Calculations on TiMoB4 in Immm with PBEsol, harmonic yield a minimum PBEsol ω_opt at Γ (< 0 if imaginary) of 219 1/cm, a GGA-PBEsol frequency of the top Gamma-point phonon excluding the LO shift of 892 1/cm, a PBEsol frequency of the softest cell-doubling mode (negative values denote imaginary modes) of 133 1/cm, a most negative phonon frequency (PBEsol, 0 if no imaginary modes) of 0 1/cm, a PBEsol highest phonon frequency ω_max of 899 1/cm and an average phonon wavenumber in GGA-PBEsol of 511 1/cm. Calculations on CuGaSe2 grown at 575 °C (anion share 0.9, Cu share 0.2) with Na at a doping level of 10^18 cm⁻³ with VASP (PBEsol with hybrid band edges) yield a common logarithm of the number of holes per cubic centimeter of 17.01, an acceptor ionization energy of 0.0408 eV, a log₁₀ of the charge carried by compensating defects in e per cm³ of 20.51 and a supersaturation in energy terms of -0.215 eV. Calculations on body-centered tetragonal Li3BN2 with r2SCAN (on a learned potential's structures, which DFT didn't relax again where its forces were small, with any size correction from that potential's own relaxations) yield an activation barrier for lithium vacancy migration in three dimensions of 0.41 eV. With r2SCAN+rVV10, we obtain for the (001) surface of Pt2Si in I4/mmm a WF of 5.1 eV. In experiments on Pt2Si (I4/mmm), the work function is 5.6 eV (approximate mid-value of reported values). Calculations on a (100)-oriented surface of ThIrGe3 in Cmmm with r2SCAN+rVV10 yield a surface energy γ of 1.8 J m⁻². With DFT-r2SCAN, we obtain for RbOH in Cmc2_1 a magnetic moment per atom of 0.0 μ_B/atom. Calculations on a (211)-oriented surface of LaNi in Pm-3m (no spin) with DFT-r2SCAN yield a surface energy γ of 0.8 J m⁻². Calculations on the (201) surface of ScHf10N12 in C2/m with DFT-r2SCAN yield a surface energy γ of 2.0 J m⁻². With r2SCAN+rVV10, we obtain for ScAlN2 in P6_3mc an atomic volume of 11 A^3/atom. With DFT-r2SCAN, we obtain for Rb2ZrO2S in Cmcm an atomic volume of 23 A^3/atom. With DFT-PBE, we obtain for W in Pm-3n a theoretical density of 18.63 g/cc, an E_compound − E_competing phases of 90 meV/atom, an E_coh of 8.31 eV per atom and a D(E_F) of 0.34 per eV per atom. As measured, it has a density of 19 g/cm³ (β-W (A15), X-ray density from lattice constant). As measured, W (Im-3m) has a cohesive energy of 849.8 kJ/mol (standard enthalpy of atomisation). With DFT-PBE, we obtain for CoSi2-contacted silicon with a type-B interface and 1/3 P occupancy of plane 0 at a doping level of 3×10²⁰/cm³ a work of separation per unit area of 2.44 J m⁻². With DFT-PBEsol, we obtain for Hf2SiAs3 in P-4m2 a magnetic moment per atom of 0.0 μ_B/atom. Calculations on LaZn3P3 in Pnma with DFT-HSE06 yield a calculated E_gap of 0.5 eV. Measurements on LaZn3P3 (hexagonal ScAl3C3-type, P63/mmc) find a band gap of 0.4 eV (powder, UV-Vis diffuse reflectance). Calculations on crystalline RhAl (B2) at Al-richness level 0.8 with PBE surface energies in the Wulff construction yield a fraction of the surface made up of the dominant crystal faces of 57.2 %. Calculations on lithium-doped CuI with a dopant concentration of 10^16 cm⁻³, grown at 200 °C and anion share 0.69 with VASP (PBEsol with hybrid band edges) yield a common logarithm of the number of holes per cubic centimeter of 18.53, an acceptor ionization energy of 0.150 eV, a log₁₀ of the charge carried by compensating defects in e per cm³ of 16.51 and a supersaturation in energy terms of -0.485 eV. With DFT-HSE06, we obtain for LiScBi in P4/nmm a calculated E_gap of 0.0 eV. Calculations on Li5Cr3O7 in P2_1/m with DFT-r2SCAN yield an atomic volume of 8 A^3/atom. Calculations on a (001)-oriented surface of HfZr2 in C2/m with DFT-r2SCAN yield a WF of 3.2 eV. Calculations on a (001)-oriented surface of Th2CN in I4_1/amd with DFT-r2SCAN yield a WF of 1.7 eV. With our DFT code (PBE), we obtain for Rh3Au on Ru(0001) at 25 °C and 1 Pa a lowest swap energy with the first subsurface layer of 0.48 eV, an E_a(O + H) of 1.33 eV, a barrier to reaction between OH and H of 0.82 eV and a cleaning time (log10 of the value in seconds) of 8.03. Calculations on Pt2GaSn2 in P6_3/mmc with DFT-r2SCAN yield an E_form of -0.5 eV per atom. Calculations on YPd2Bi in Fm-3m (compare: mixture) with DFT-PBE yield a volume per atom (PBE) of 20.96 A^3/atom and a PBE formation energy of -0.743 eV per atom. Calculations on Ru2GaGe in Fm-3m with DFT-r2SCAN yield a magnetic moment per atom of 0.0 μ_B/atom.